Simulation summary

F6 P1 Tl1 in R-3m by DD-r2SCANH → calculated energy band gap 9.71 eV
Al2 Mo1 Ti3 in P4/mmm by HSE06 hybrid DFT → calculated energy band gap 0.00 eV
Ag2ScGaSe2Te2 in C2 by DFT-LDA → calculated energy band gap 0.88 eV
Hf1 S6 Sn2 in R-3 by HSE06+D3(BJ) → calculated energy band gap 1.39 eV
CaPd3B in P4mm by r2SCAN meta-GGA → calculated energy band gap 0.00 eV
NaSr2AcTe4 in P2/m by HSE06 hybrid DFT → calculated energy band gap 1.87 eV
Ag2 Li1 Mg4 in R-3m by HSEsol+SOC → calculated energy band gap 0.00 eV
O3 Sr1 Ti1 in P2_1/m by HSE06 hybrid DFT → calculated energy band gap 5.79 eV [measured: O3 Sr1 Ti1 (cubic perovskite, Pm-3m): band gap 3.3 eV (indirect, approximate)]
Co1 Ni3 Sn1 Y1 in P2/m by HSE06 hybrid DFT → calculated energy band gap 0.00 eV
Br6 Ca1 Cd1 Cs2 in Fm-3m by HSE06 hybrid DFT → calculated energy band gap 4.02 eV
Bi1 O4 Ta1 in C2 by HSE06 hybrid DFT (remark: doubtful) → calculated energy band gap 3.34 eV [measured: Bi1 O4 Ta1 (P-1): band gap 3.06 eV (powder, UV-vis diffuse reflectance)]
Bi2 Ge1 O5 in Cmc2_1 by optB88-vdW → calculated energy band gap 2.53 eV [measured: Bi2 Ge1 O5 (orthorhombic, Cmc21): optical gap 3.35 eV (powder, nanostructure, from absorption edge near 370 nm, nanosheet microflowers, UV-vis diffuse reflectance)]
AuPbCl3 in Pm by r2SCAN meta-GGA → calculated energy band gap 3.48 eV
TiNb4 in Fmmm by HSE06 hybrid DFT → calculated energy band gap 0.00 eV
C6 Si4 Ta1 Ti1 in P3m1, (10-10)-plane biaxial strain: +2.4% by r2SCAN+SOC → calculated energy band gap 0.00 eV
Cr1 Ru1 Ta1 Ti1 in P4mm by DFT (PBEsol) → calculated energy band gap 0.00 eV